Simulation summary

Within r2SCAN+rVV10, SbSiTe3 (R3m) is found to have a volume of 29.1 Å³ per atom.
Pb2TiO4 (Pnma) was studied in HSE06, where its volume equals 17.9 Å³ per atom.
Within r2SCAN, Y5Pd2In4 (Pbam) is found to have a volume of 24.4 Å³ per atom.
Within r2SCAN+rVV10, In4SnSe8 (R3m) is found to have a volume of 26.9 Å³ per atom.
Within r2SCAN+rVV10, Sr3AlSb3 (Cmce) is found to have a volume of 34.1 Å³ per atom.
Within HSE06, wakefieldite (YVO4) is found to have a volume of 13.2 Å³ per atom. Measurements on YVO4 (I41/amd) find a volume of 13.28 Å³/atom (diffraction).
Within r2SCAN, Ag2CdSnS4 (Pmn21) is found to have a volume of 24.6 Å³ per atom.
LaLuO3 (Pnma) was studied in HSEsol, where its volume equals 14.3 Å³ per atom.
Within HSE06, Rh2O3 (R-3c) is found to have a volume of 10.4 Å³ per atom.
Within HSE06, Zr3N4 (Pnma) is found to have a volume of 12.3 Å³ per atom. Experiment gives Zr3N4 (I-43d) a volume of 10.94 Å³/atom (diffraction).
Within r2SCAN, Pr3CdN (I4/mcm) (spin-paired calculation) is found to have a volume of 26.1 Å³ per atom.
Within r2SCAN, KLiZnO2 (C2/m) is found to have a volume of 12.7 Å³ per atom.
Within r2SCAN, Mg2Cd3Se5 (Cmc21) is found to have a volume of 27.8 Å³ per atom.
Within r2SCAN+rVV10, Ga2SbP (I-42d) is found to have a volume of 23.9 Å³ per atom.
Within r2SCAN, Ta3Zn3N (Fd-3m) is found to have a volume of 13.8 Å³ per atom.
Sc3Al5O12 (Ia-3d) was studied in PBE0, where its volume equals 9.9 Å³ per atom.